{"formula": "Ru4GeSi", "sg": "P4/mmm", "case": "on the lattice of Pt4GeSi", "xc": "HISS", "computed band gap [eV]": 0.00}
{"formula": "LaPdIn2Si", "sg": "Imm2", "xc": "DFT (r2SCAN)", "remark": "without LO-TO splitting", "top zone-centre optical mode [1/cm]": 317}
{"formula": "pilsenite (Bi4Te3)", "sg": "R-3m", "xc": "DFT-LDA", "volume per atom [A^3/atom]": 33.0, "measured": "volume = 34.22 Å³/atom (diffraction)"}
{"formula": "Bi2O2S", "sg": "Pnnm", "case": "+0.5% uniaxial strain along [001]", "xc": "DFT (r2SCAN)", "remark": "without LO-TO splitting", "top zone-centre optical mode [1/cm]": 545}
{"formula": "GaAl2N3", "sg": "P6_3mc", "case": "+1% isotropic strain within the (0001) plane", "xc": "DFT (PBEsol)", "remark": "without LO-TO splitting", "top zone-centre optical mode [1/cm]": 828}
{"formula": "TiRhCuPb", "sg": "F-43m", "xc": "DFT (r2SCAN)", "ρ_calc [g/cm^3]": 10.88, "average distance from each atom to its closest neighbor [Å]": 2.754, "cell length a [Å]": 6.360, "mean Pb-site bond distance (CN = 8) [Å]": 2.754}
{"formula": "Zr3In", "sg": "Pmmm", "xc": "DFT (PBEsol)", "ρ_calc [g/cm^3]": 7.417, "average distance from each atom to its closest neighbor [Å]": 3.074, "cell length a [Å]": 3.238, "unit-cell parameter b [Å]": 4.066, "c [Å]": 6.607, "mean In-site bond distance (CN = 12) [Å]": 3.136}
{"formula": "ZrCu2Ga", "sg": "Fm-3m", "xc": "hybrid DFT (HSE06)", "volume per atom [A^3/atom]": 15.0}
{"formula": "GeBi2Se4", "sg": "R3m", "xc": "DFT-LDA", "volume per atom [A^3/atom]": 26.2}
{"formula": "CuInTe2", "sg": "Cm", "xc": "hybrid DFT (HSE06)", "mean density of states in a window of roughly ±0.4 eV centred on EF [states/eV per atom]": 0.055}
{"formula": "ordered Mg0.25Cd0.75Te", "sg": "Amm2", "xc": "hybrid DFT (HSE06)", "computed minimum direct band gap [eV]": 1.855}
{"formula": "Cd2PtAg", "sg": "Pmmm", "xc": "optB88-vdW", "volume per atom [A^3/atom]": 18.3}
{"formula": "BaZnOTe", "sg": "Cmcm", "xc": "DFT (PBEsol)", "reciprocal of the direction-averaged inverse hole effective mass [m₀]": 0.478, "G_VRH [GPa]": 29.05, "isotropic Young's modulus in the Voigt–Reuss–Hill (VRH) scheme [GPa]": 72.55, "Poisson's ratio (Hill)": 0.249, "polycrystalline longitudinal sound velocity [km/s]": 3.706}
{"formula": "Ti2Ni", "sg": "I4/mmm", "case": "+2.4% isotropic strain within the (001) plane", "xc": "DFT (PBEsol)", "mean density of states in a window of roughly ±0.2 eV centred on EF [states/eV per atom]": 0.735, "mean magnitude of the group velocity on the Fermi surface [10⁵ m/s]": 3.508, "E_strained − E_unstrained [meV per atom]": 8.793, "average in-plane stress (tensile positive) [GPa]": 4.739}
{"formula": "InGa3P2Sb2", "sg": "C2", "xc": "PET-OMat-S (machine-learned potential)", "incompressibility [GPa]": 54}
{"formula": "Lu2RuNi3", "sg": "R-3m", "xc": "hybrid DFT (HSE06)", "remark": "without LO-TO splitting", "top zone-centre optical mode [1/cm]": 278}
{"formula": "CsRbK2Se2", "sg": "P4mm", "xc": "OFR2", "volume per atom [A^3/atom]": 37.0}
{"formula": "ordered In0.5Ga0.5N", "sg": "Cm", "xc": "hybrid DFT (HSE06)", "E_f [eV atom⁻¹]": -0.19}
{"formula": "Pd3B", "sg": "P6_322", "xc": "OFR2", "E_f [eV atom⁻¹]": -0.25}
{"formula": "BaMgS2O8", "sg": "P-3m1", "xc": "hybrid DFT (HSE06)", "volume per atom [A^3/atom]": 14.1}
{"formula": "RbMg4P2As", "sg": "P4/mmm", "case": "+3.6% uniaxial strain along [100], other dimensions held", "xc": "DFT (r2SCAN)", "E_strained − E_unstrained [meV per atom]": 8.936, "tension-positive uniaxial stress [GPa]": 3.092}
{"formula": "NbTi5C6", "sg": "P-3m1", "case": "uniaxial strain ε = -1.5% along [0001]", "xc": "DFT (r2SCAN)", "cell length a [Å]": 3.093, "c [Å]": 14.84, "ρ_calc [g/cm^3]": 5.461, "average distance from each atom to its closest neighbor [Å]": 2.164, "minimum first-shell coordination distance d_min of C [Å]": 2.152, "longest C bond length in the first coordination shell [Å]": 2.200}
{"formula": "KNaTa2O6", "sg": "Fm-3m", "case": "ε_biax = -4.5% in the (001) plane, all other strains zero", "xc": "hybrid DFT (HSE06)", "average distance from each atom to its closest neighbor [Å]": 2.068, "minimum first-shell coordination distance d_min of Ta [Å]": 1.893, "longest Ta bond length in the first coordination shell [Å]": 1.982}
{"formula": "CsKBi2O4", "sg": "C2", "xc": "DFT (PBEsol)", "static relative permittivity": 14.2}
{"formula": "WMoS3Se", "sg": "P3m1", "case": "uniaxially strained by +3.6% along [0001], zero transverse strain", "xc": "GFN1-xTB (tight binding)", "remark": "doubtful: it relaxed to a cell whose proportions differ from the given one's by over 8%; without LO-TO splitting", "top zone-centre optical mode [1/cm]": 418}
{"formula": "BaCdPt2In", "sg": "F222", "xc": "DFT (r2SCAN)", "volume per atom [A^3/atom]": 24.0}
{"formula": "Hg3SbAs2P3", "sg": "P31m", "xc": "DFT-LDA", "remark": "doubtful: it includes the strain energy of another functional's geometry", "mixing energy relative to HgAsP and HgSbP in the P3m1 structure [meV per atom]": 5.221}
{"formula": "ScZrBi", "sg": "P4/nmm", "xc": "hybrid DFT (HSE06)", "volume per atom [A^3/atom]": 24.2}
{"formula": "Sc3TiIn4", "sg": "I4/mmm", "xc": "DFT (PBEsol)", "Debye temperature from elastic constants [K]": 335.5}
{"formula": "Tl2PBi", "sg": "I-42d", "xc": "DFT-LDA", "mean density of states in a window of roughly ±0.2 eV centred on EF [states/eV per atom]": 0.162}
{"formula": "cesium telluride (Cs2Te)", "sg": "Fm-3m", "xc": "r2SCAN+D3(BJ)", "E_f [eV atom⁻¹]": -1.24, "measured": "Cs2Te (Pnma): formation enthalpy = -363 kJ/mol (at 298.15 K, by solution calorimetry)"}
{"formula": "VCo3S4", "sg": "P-43m", "xc": "DFT-LDA", "polycrystalline longitudinal sound velocity [km/s]": 4.913, "polycrystalline shear wave velocity [km/s]": 2.366, "Debye temperature from elastic constants [K]": 316.8}